First-principles data

Calculations on Mg3ZnS4 [P4/mmm] with optB88-vdW yield a mean atomic volume of 17.8 Å^3/atom.

With LDA, we obtain for lithium gallate [P4/mmm, No. 123] an energy relative to the R3̄m phase of 144.4 meV/atom.

Calculations on TiNbSe₄ [P4̄m2, No. 115] with MACE-MPA-0 (machine-learned potential) yield a mean atomic volume of 21.4 Å^3/atom.

With PET-OMat-S (machine-learned potential), we obtain for FeCo₂Pd [P4/mmm, No. 123] a mean atomic volume of 12.3 Å^3/atom.

Calculations on In₂GaPSb₂ [I4̄m2, No. 119] (uniaxially strained by +2% along [001]) with revTPSS yield a mean atomic volume of 30.0 Å^3/atom.

With PET-OMat-S (machine-learned potential), we obtain for In₂B₃Al₃N₈ [Pm, No. 6] (remark: without LO-TO splitting) a top zone-centre optical mode of 1049 1/cm.

Calculations on cubic perovskite lead metastannate [Pm3̄m, No. 221] with r2SCAN yield an average electron effective mass of 0.27 m0.

With SevenNet-0 (machine-learned potential), we obtain for Sn₃Se₂Te [P3̄m1, No. 164] (+1.5% (0001) biaxial strain) a lowest ω_opt(Γ) (< 0 if imaginary) of -47.38 1/cm.

Calculations on ScAl₂N₃ [Cm, No. 8] (uniaxially strained by +2.4% along [100]) with HSEsol yield a computed minimum vertical band gap of 4.771 eV.

Calculations on Zn8S7Se [Pm] (+3% uniaxial strain along [010]) with HSE06@PBE yield a computed minimum vertical band gap of 2.850 eV.

Calculations on MoReTe₄ [P6̄m2, No. 187] with PBE+D3(BJ) yield a lattice constant a of 3.524 angstrom, a c lattice constant of 13.38 angstrom, a ρ of 9.145 g cm⁻³, an average distance from each atom to its closest neighbor of 2.700 angstrom, a distance from rhenium to the closest atom in its first coordination shell of 2.683 angstrom and a longest Re bond length in the first coordination shell of 2.683 angstrom.

With PBE, we obtain for Mg₇Ti [P6̄m2, No. 187] ((0001) biaxial strain, ε∥ = +1.5%, ε⊥ = 0) a density of electronic states g(E) within roughly 0.2 eV on either side of the Fermi level of 0.652 states/eV per atom, a spin polarization near the Fermi level of 9.20 %, a largest local spin magnetic moment μ_spin of 1.036 μB, an energy relative to the unstrained structure of 2.993 meV/atom and an average in-plane stress (tensile positive) of 1.467 GPa.

With MACE-MPA-0 (machine-learned potential), we obtain for P5Cl2 [R-3m] (remark: doubtful: it includes the strain energy of another functional's geometry) a formation energy of 0.13 eV/atom.

With rev-vdW-DF2+U, we obtain for La2CoTiO6 [Fm-3m] a magnetic moment per atom of 0.10 μB per atom.

Calculations on NbVC [P3m1, No. 156] with PET-OMat-S (machine-learned potential) yield a mean atomic volume of 12.6 Å^3/atom.

With SevenNet-l3i5 (machine-learned potential), we obtain for CoAgP4 [P21/c] a formation energy of -0.15 eV/atom.

Calculations on tantalum nitride [P6₃mc, No. 186] with optB86b-vdW yield a density of electronic states g(E) within roughly 0.2 eV on either side of the Fermi level of 0.216 states/eV per atom and a Fermi-surface average of vF of 2.848 10⁵ m/s.

With GFN1-xTB (tight binding), we obtain for 4H-silicon carbide (-2.4% (0001) biaxial strain) a computed band-gap energy of 2.26 eV. Experimentally, unstrained SiC (4H polytype, P63mc) has a band gap of 3.26 eV.

Calculations on orthorhombic nickel monosilicide [Pnma, No. 62] (-1% (001) biaxial strain) with r2SCAN yield a density of electronic states g(E) within roughly 0.2 eV on either side of the Fermi level of 0.246 states/eV per atom, an energy relative to the unstrained structure of 2.787 meV/atom and an average in-plane stress (tensile positive) of -3.587 GPa.

Calculations on ordered Mg₀.₄Zn₀.₆O [Imm2, No. 44] with r2SCAN yield a computed band-gap energy of 2.13 eV. Experiment gives Mg0.4Zn0.6O (alloy, wurtzite, P63mc) an optical gap of 4.35 eV (film, 298 K, direct-gap plot, excitonic edge, barrier layer, optical transmittance).

Calculations on Fe3Ge [Pm-3m] with r2SCAN yield a mean atomic volume of 12.3 Å^3/atom. Experimentally, Fe3Ge (P63/mmc) has a volume of 12.21 Å³/atom (diffraction).

Calculations on ordered Sc₀.₅Al₀.₅N [R3̄m, No. 166] (uniaxially strained by +3% along [112̄0]) with HSE06 yield a computed band-gap energy of 1.87 eV.

Calculations on antiperovskite Mn3GaC [Pm-3m] (spins alternating (111) planes) with BLYP yield a magnetic moment per atom of 0.00 μB per atom. Measurements on Mn3GaC (Pm-3m) find a saturation moment per atom of 0.6622 μB (powder, in a saturating field, 4.2 K, high-field magnetisation).

Calculations on Sc2InGaO6 [P-3m1] with MACE-MPA-0+D3(BJ) (machine-learned potential) (remark: without LO-TO splitting) yield a top zone-centre optical mode of 610 1/cm.